compound  symmetry  system  theory  remark  result  experiment
A15 GaV₃  -  -  PBEsol  -  volume 13.2 Å³ per atom  -
sphalerite (ZnS)  -  -2.4% axial strain along [110] at fixed cross-section  SevenNet-l3i5 (machine-learned potential)  -  energy relative to the unstrained cell 4.426 meV/atom; uniaxial stress, positive in tension -2.964 GPa  -
ScSb₃SeTe₅  -  2D slab  PBEsol  doubtful  ionization energy 5.19 eV  -
Co₄N  #215  -  r2SCAN  -  density of states within about 0.2 eV of the Fermi level 0.895 states/eV per atom; spin polarisation near the Fermi level -63.39 %; largest spin moment on one atom 1.380 μB  Co4N (Pm-3m): ordered moment = 1.48 μB (film, for Co, 300 K, XMCD)
AlFe  #221  -  PBE  without LO-TO splitting  highest zone-center phonon 344 cm⁻¹  -
ZnCd₂F₆  #71  6 GPa  HSE06@PBE  -  theoretical band gap 5.26 eV  -
Al₅GaN₃P₃  #8  under biaxial strain of +0.5% in the (001) plane  PBE0@PBE  -  theoretical band gap 1.75 eV  -
Ti₂PbSrO₆  #123  -  PBEsol  doubtful  hole mass (harmonic mean over directions) 1.396 m_e  -